PBEsol run on CuAlSi2O6 (space group R32) finished: calculated E_g (direct) = 1.126 eV
MVS run on Ag6AsPS8 (space group Pm), uniaxially strained by -2.4% along [100] finished: calculated E_g (direct) = 1.499 eV
SG4 run on rock-salt strontium oxide finished: calculated E_g (direct) = 3.235 eV [lab value: smallest direct gap 5.79 eV (at X, at an unstated temperature, by optical measurements, on a single crystal)]
evGW0@r²SCAN run on zinc-blende AlAs (space group F-43m), -0.75% biaxial strain in the (110) plane finished: calculated E_g (direct) = 3.363 eV [lab value: unstrained AlAs (F-43m): smallest direct gap 3.0 eV (298 K)]